Calculated properties

TaCo2B2 (I4/mmm), -1.5% biaxial strain in the (110) plane by HSE06 hybrid DFT → lowest optical phonon at the zone centre (negative if imaginary) 156.8 cm⁻¹
tetragonal gallium sesquiselenide (I4_1md), (001) plane strained biaxially by +2.4%, remaining dimensions unchanged by GGA-PBEsol → lowest optical phonon at the zone centre (negative if imaginary) 39.71 cm⁻¹, mean electronic relative permittivity 6.042, long-wavelength refractive index (mean over directions) 2.458, birefringence (extraordinary less ordinary index) -0.112 [lab value: unstrained Ga2Se3 (F-43m): refractive index 2.7 (Wemple-DiDomenico fit to the index from reflectance below the gap); unstrained Ga2Se3 (phase not stated): electronic permittivity 8.9]
L10 AuCu, +1% [100] uniaxial strain by HSE06 hybrid DFT → lowest optical phonon at the zone centre (negative if imaginary) 128.3 cm⁻¹
tetragonal Al4 S1 Sn2 Te1 (I-4) by r2SCAN meta-GGA → lowest optical phonon at the zone centre (negative if imaginary) 69.92 cm⁻¹